Computed values

AM05 gives BaCdCu2P2 (P-3m1, no. 164) (same cell size and shape as BaMgCu2P2) a mean density of states in a window of roughly ±0.2 eV centred on EF of 0.136 states/eV per atom.
r²SCAN predicts that BaSr3Ni4Si4 (I4mm) (at 3 GPa) has a mean density of states in a window of roughly ±0.4 eV centred on EF of 0.667 states/eV per atom.
N12 predicts that KInO2 (P6_3/mmc, no. 194) ((11-20) in-plane biaxial strain of -1%) has a lowest zone-center optical phonon frequency (negative if imaginary) of 57.23 cm⁻¹, an average ε∞ of 3.702 and a long-wavelength refractive index n∞ averaged over polarisation directions of 1.924.
GGA-PBEsol predicts that BiGaSO6 (P312, no. 149) has an E_f of -1.30 eV/atom.
r²SCAN predicts that Rb2CdZnF6 (Fm-3m, no. 225) (remark: doubtful) has a hole eff. mass (directional harmonic avg.) of 1.083 m_0.
GGA-PBEsol gives Cu2ZnGeTe4 (I-4, no. 82) ((110) in-plane biaxial strain of -0.5%) an energy relative to the unstrained structure of 0.420 meV/atom and a mean in-plane stress (negative in compression) of -0.517 GPa.
BEEF-vdW predicts that hexagonal close-packed Pt (remark: doubtful) has a mean density of states in a window of roughly ±0.2 eV centred on EF of 1.909 states/eV per atom.
HSE06+D3 gives BS (Fmm2) a lowest zone-center optical phonon frequency (negative if imaginary) of 201.3 cm⁻¹.
vdW-DF gives alpha-Mg2C3 ((001) in-plane biaxial strain of -2.4%) a volume per atom of 12.9 Å3/atom.
GGA-PBEsol predicts that BaAuMg2Si (I4mm, no. 107) has a lowest zone-center optical phonon frequency (negative if imaginary) of 83.46 cm⁻¹, an ab-plane electron-phonon resistivity at 300 K of 19.98 micro-ohm cm, a phonon-limited electrical resistivity ρc at 300 K of 12.58 micro-ohm cm, an electron-phonon interaction constant lambda of 0.255 and an electronic mean free path at T = 300 K of 11.20 nm.
AM05+SOC predicts that D022 VPd3 ((001) biaxial strain, ε∥ = +2%, ε⊥ = 0) has a mean density of states in a window of roughly ±0.2 eV centred on EF of 0.906 states/eV per atom, a highest spin moment of any atom of 0.611 μB and a largest magnitude of the atomic orbital moment μL of 0.008 μB.
r²SCAN+D3(BJ) predicts that Ti2S3Se (P-3m1, no. 164) (same cell size and shape as Hf2S3Se) has a mean nearest-neighbor separation of 2.496 Å and an average nearest-neighbor distance at the 6-coordinate Ti site of 2.507 Å.
MGGAC gives MgGa2SiP4 (I-42m, no. 121) (same cell size and shape as MgGa2SiAs4) a computed direct band gap of 2.177 eV.
GGA-PBEsol gives B4N2PAs (Pmm2, no. 25) a ΘD (elastic) of 1084 K.
rVV10 gives ZrVBr6 (P-31m) a computed Eg of 0.49 eV.
GGA-PBEsol gives SrCa3Mg6Ga2 (R3m) an E_f of -0.20 eV/atom.
HSE predicts that CsTl2InCl6 (R3, no. 146) (same cell size and shape as CsK2InCl6) (remark: without LO-TO splitting) has a highest-frequency Γ mode without LO–TO splitting of 269 cm⁻¹.
r²SCAN predicts that Be2ZnCdSe4 (Pm, no. 6) has a static εr of 9.1.
SCAN+rVV10 predicts that InB4N5 (Imm2) has a hole eff. mass (directional harmonic avg.) of 1.013 m_0.
PET-OMAD-S (machine-learned potential) gives TaW2B6 (R-3m, no. 166) a volume per atom of 8.8 Å3/atom.
MS0 predicts that Ti2ZnN (P63/mmc) has a mean density of states in a window of roughly ±0.2 eV centred on EF of 0.473 states/eV per atom.
GW (G0W0@HSE06) gives Na2HOCl (P4mm, no. 99) a computed direct band gap of 7.739 eV.
HSE predicts that Ta2GaC (R-3m, no. 166) has a mean density of states in a window of roughly ±0.2 eV centred on EF of 0.368 states/eV per atom and an avg. Fermi velocity vF of 6.038 10⁵ m/s.
optB88-vdW predicts that InAlO3 (P2_1/m, no. 11) has a computed direct band gap of 2.261 eV.
PET-OMat-S (machine-learned potential) gives Hg2Zn3S3Te2 (Cm, no. 8) an arithmetic mean of the Voigt and Reuss shear moduli of 20.77 GPa, an aggregate Young's modulus Y (VRH) of 54.62 GPa, a highest Γ-point phonon frequency of the simulation cell of 294.8 cm⁻¹, a Poisson's ratio (Hill) of 0.315, a polycrystalline longitudinal sound velocity of 3.568 km s⁻¹ and a transverse sound velocity vt of the polycrystalline aggregate of 1.855 km s⁻¹.
GGA-PBEsol predicts that BaCa2SrNb2O9 (P-3m1, no. 164) has an E_f of -2.90 eV/atom.
r²SCAN+D3(BJ) gives FrLuTe2 (P6_3/mmc, no. 194) (remark: without LO-TO splitting) a highest-frequency Γ mode without LO–TO splitting of 158 cm⁻¹.
r²SCAN gives YScF6 (Fm-3m, no. 225) a ρ of 2.794 g/cm3, a mean nearest-neighbor separation of 2.037 Å, a unit-cell parameter a of 8.383 Å and an average nearest-neighbor distance at the 6-coordinate Sc site of 2.017 Å.
r²SCAN gives MnGa (P2_13, no. 198) (same cell size and shape as MnSi) a mean density of states in a window of roughly ±0.2 eV centred on EF of 0.630 states/eV per atom, a spin polarization near EF of -19.28 % and a highest spin moment of any atom of 2.816 μB.
r²SCAN gives BaNi3 (R-3m, no. 166) (under uniaxial strain of -1% in the [0001] direction) (remark: without LO-TO splitting) a highest-frequency Γ mode without LO–TO splitting of 262 cm⁻¹.
GGA-PBEsol predicts that NaAgGa2Te4 (I-4) has an incompressibility of 36 GPa.
PET-OMat-S+D3(BJ) (machine-learned potential) predicts that tetradymite-type Bi2Se2Te ((0001) in-plane biaxial strain of -0.75%) (remark: without LO-TO splitting) has a highest-frequency Γ mode without LO–TO splitting of 168 cm⁻¹. In the lab, unstrained Bi2Se2Te (rhombohedral tetradymite-type, R-3m) shows a highest zone-centre phonon of 159 cm⁻¹ (300 K, polarised micro-Raman).